Simulation summary

Calculations on orthorhombic TiVGe2 (space group Pmm2) with DFT-LDA yield a density of states within about 0.2 eV of the Fermi level of 0.624 states/eV per atom and a mean Fermi velocity of 4.034 10⁵ m/s.
Calculations on Co2Pd2Pt (space group I4mm) (on the lattice of Co2Pd2Ni) with r²SCAN yield a density of states within about 0.2 eV of the Fermi level of 0.905 states/eV per atom, a spin polarisation near the Fermi level of -61.76 %, a largest spin moment on one atom of 2.052 μB and an orbital moment of the most magnetic element of 0.079 μB.
Calculations on Co2Sn3 (space group P-3m1) with DFT-LDA yield a density of states within about 0.2 eV of the Fermi level of 0.483 states/eV per atom.
Calculations on Ag2TiN2 (space group P-3m1) with DFT-LDA yield a density of states within about 0.2 eV of the Fermi level of 0.242 states/eV per atom.
Calculations on hcp Ni (space group P63/mmc) (+0.75% shear strain between [0001] and [1-100]) with r²SCAN yield a density of states within about 0.2 eV of the Fermi level of 1.513 states/eV per atom, a mean Fermi velocity of 2.730 10⁵ m/s, a spin polarisation near the Fermi level of -80.66 %, a largest spin moment on one atom of 0.721 μB, an energy relative to the unstrained cell of 0.104 meV/atom and a shear stress of 0.437 GPa. Measurements on unstrained Ni (Fm-3m) find an ordered moment of 0.62 μB (for Ni, neutron scattering).
Calculations on hexagonal CaFe5 (space group P6/mmm) with GGA-PBEsol yield a density of states within about 0.2 eV of the Fermi level of 0.977 states/eV per atom, a spin polarisation near the Fermi level of 3.22 % and a largest spin moment on one atom of 1.993 μB.
Calculations on trigonal Ge2Ga2S5 (space group P-3m1) (-3.6% biaxial strain in the (0001) plane) with SCAN yield a density of states within about 0.2 eV of the Fermi level of 0.137 states/eV per atom.
With DFT-LDA, we obtain for Sr3Zn4Si2 (space group C2/m) (+1.5% biaxial strain in the (001) plane) a density of states within about 0.2 eV of the Fermi level of 0.412 states/eV per atom, an energy relative to the unstrained cell of 3.924 meV/atom and a mean in-plane stress, positive in tension of 1.780 GPa.
Calculations on trigonal Ag2Au (space group P-3m1) with DFT-LDA yield a density of states within about 0.2 eV of the Fermi level of 0.275 states/eV per atom and a mean Fermi velocity of 12.82 10⁵ m/s.
Calculations on tetragonal Ta2In3 (space group P4/m) with HISS yield a density of states within about 0.2 eV of the Fermi level of 0.447 states/eV per atom.
Calculations on tetragonal VCoGe2 (space group P4/nmm) (+1% biaxial strain in the (001) plane) with DFT-LDA yield a density of states within about 0.2 eV of the Fermi level of 0.754 states/eV per atom, an energy relative to the unstrained cell of 2.726 meV/atom and a mean in-plane stress, positive in tension of 3.313 GPa.
With DFT-LDA, we obtain for tetragonal NiPd5Si3 (space group I-4m2) a density of states within about 0.2 eV of the Fermi level of 0.475 states/eV per atom.
With GGA-PBEsol, we obtain for monoclinic LiLaAu2Zn2 (space group C2/m) (remark: doubtful: it relaxed to a cell whose proportions differ from the given one's by over 8%) a density of states within about 0.2 eV of the Fermi level of 0.532 states/eV per atom, a shear modulus (Hill average) of 21.76 GPa, a Young's modulus (Hill average) of 59.93 GPa, an elastic constant C11 of 140.0 GPa, an elastic constant C12 of 75.72 GPa and an elastic constant C13 of 54.60 GPa.
With HSE, we obtain for tetragonal Fe2PtB2 (space group P4/mbm) (on the lattice of Fe2NiB2) a density of states within about 0.2 eV of the Fermi level of 0.271 states/eV per atom, a spin polarisation near the Fermi level of -13.88 % and a largest spin moment on one atom of 2.537 μB.
With GGA-PBEsol, we obtain for rhombohedral Ca2TiRh3 (space group R-3m) (+1.2% biaxial strain in the (11-20) plane) a density of states within about 0.2 eV of the Fermi level of 0.826 states/eV per atom, an energy relative to the unstrained cell of 2.998 meV/atom and a mean in-plane stress, positive in tension of 2.425 GPa.
With GGA-PBEsol, we obtain for rutile molybdenum dioxide (space group P4_2/mnm) (+1.5% biaxial strain in the (110) plane) a density of states within about 0.2 eV of the Fermi level of 0.413 states/eV per atom, a spin polarisation near the Fermi level of 39.83 %, a largest spin moment on one atom of 1.309 μB, an energy relative to the unstrained cell of 8.319 meV/atom and a mean in-plane stress, positive in tension of 8.135 GPa.
Calculations on hexagonal Ni5Cu (space group P-6m2) (+1.5% biaxial strain in the (0001) plane) with vdW-DF2 yield a density of states within about 0.2 eV of the Fermi level of 1.754 states/eV per atom, a spin polarisation near the Fermi level of -77.72 % and a largest spin moment on one atom of 0.590 μB.
Calculations on GeSn6C (space group Amm2) with SCAN yield a density of states within about 0.2 eV of the Fermi level of 0.275 states/eV per atom.
Calculations on Pd2CuSn (space group P4/mmm) (on the lattice of Pd2AgSn) with HSE yield a density of states within about 0.2 eV of the Fermi level of 0.437 states/eV per atom.
With GGA-PBEsol, we obtain for TiCoNi2Ge2 (space group P4mm) (on the lattice of TiPdNi2Ge2) a density of states within about 0.2 eV of the Fermi level of 1.163 states/eV per atom, a spin polarisation near the Fermi level of -29.70 %, a shear modulus (Hill average) of 42.07 GPa, a Young's modulus (Hill average) of 113.5 GPa, an elastic constant C11 of 159.6 GPa and an elastic constant C12 of 101.0 GPa.
With vdW-DF2, we obtain for orthorhombic Sc3Mn2PtGe3 (space group Amm2) (spins ferromagnetic) a density of states within about 0.2 eV of the Fermi level of 0.816 states/eV per atom, a spin polarisation near the Fermi level of -29.42 % and a largest spin moment on one atom of 2.530 μB.
Calculations on tetragonal Ir3Si (space group I4/mcm) (+4.5% biaxial strain in the (001) plane) with MS1 yield a density of states within about 0.2 eV of the Fermi level of 0.785 states/eV per atom, an energy relative to the unstrained cell of 77.21 meV/atom and a mean in-plane stress, positive in tension of 17.99 GPa.
Calculations on orthorhombic Pt5Zn3 (space group Cmmm) with HSE yield a density of states within about 0.2 eV of the Fermi level of 0.365 states/eV per atom.
Calculations on cubic CoCuAl (space group F-43m) with SOGGA yield a density of states within about 0.2 eV of the Fermi level of 0.862 states/eV per atom and a mean Fermi velocity of 2.949 10⁵ m/s.